First-principles data

| formula | space group | case | theory | remark | result | lab value |
|---|---|---|---|---|---|---|
| 2H delafossite AgAlO$_{2}$ | - | substitutional Ga on the Al site, 1 in 8 | AM05 | - | calculated widest gap near the Fermi level 1.406 eV; calculated gap between filled and empty levels 1.406 eV | undoped AgAlO2 (Pna21): band gap 2.95 eV (powder) |
| chalcopyrite CuAlSe2 | I-42d | In substituting for Cu, 1 in 10 | hybrid DFT (HSE06) | - | calculated widest gap near the Fermi level 1.180 eV; calculated gap between filled and empty levels 1.180 eV | undoped CuAlSe2 (chalcopyrite, I-42d): band gap 2.7 eV (298 K) |
| ZnAu$_{2}$F$_{8}$ | P2$_{1}$/c | substitutional Ag on the Zn site, 1 in 4 | hybrid DFT (HSE06) | doubtful | calculated widest gap near the Fermi level 2.231 eV | - |
| Ag$_{2}$HgSiSe$_{2}$Te$_{2}$ | C2 | neutral Ag self-interstitial, 32-atom cell | hybrid DFT (HSE06) | - | calculated widest gap near the Fermi level 0.607 eV; calculated gap between filled and empty levels 0.000 eV | - |
| beta-HgB$_{4}$O$_{7}$ | - | neutral vacant Hg site, 48-atom cell | MS0 | - | calculated widest gap near the Fermi level 4.607 eV; calculated gap between filled and empty levels 0.608 eV | - |
| Ba$_{3}$Sn$_{2}$O$_{7}$ | Cmmm | substitutional S on the O site (site 4 of 4), 1 in 14 | DFT (LDA) | - | calculated widest gap near the Fermi level 1.281 eV; calculated gap between filled and empty levels 1.281 eV | - |
| Rb$_{2}$CuVS$_{4}$ | Fddd | - | SOGGA | - | calculated widest gap near the Fermi level 1.239 eV; calculated gap between filled and empty levels 1.239 eV | - |
| SnGe$_{6}$S$_{3}$Te$_{4}$ | Cm | substitutional I on the S site (next to 3 Ge), 1 in 6 | hybrid DFT (HSE06) | - | calculated widest gap near the Fermi level 0.257 eV; calculated gap between filled and empty levels 0.000 eV | - |
| K$_{2}$InBiCl$_{6}$ | R3 | - | MN15 | - | calculated widest gap near the Fermi level 4.657 eV; calculated gap between filled and empty levels 4.657 eV | - |
| Ag$_{2}$HgGeTe$_{4}$ | I$\bar{4}$ | neutral vacant Hg site, 32-atom cell | hybrid DFT (HSE06) | - | calculated widest gap near the Fermi level 0.705 eV; calculated gap between filled and empty levels 0.000 eV | - |
| Ge$_{5}$Si$_{7}$ | P$\bar{4}$m2 | - | GW (G₀W₀@PBEsol) | - | calculated widest gap near the Fermi level 0.676 eV; calculated gap between filled and empty levels 0.676 eV | - |
| chalcopyrite MgGeAs$_{2}$ | - | substitutional Cu on the Mg site, 1 in 8 | DFT (r2SCAN) | - | calculated widest gap near the Fermi level 0.990 eV; calculated gap between filled and empty levels 0.000 eV | - |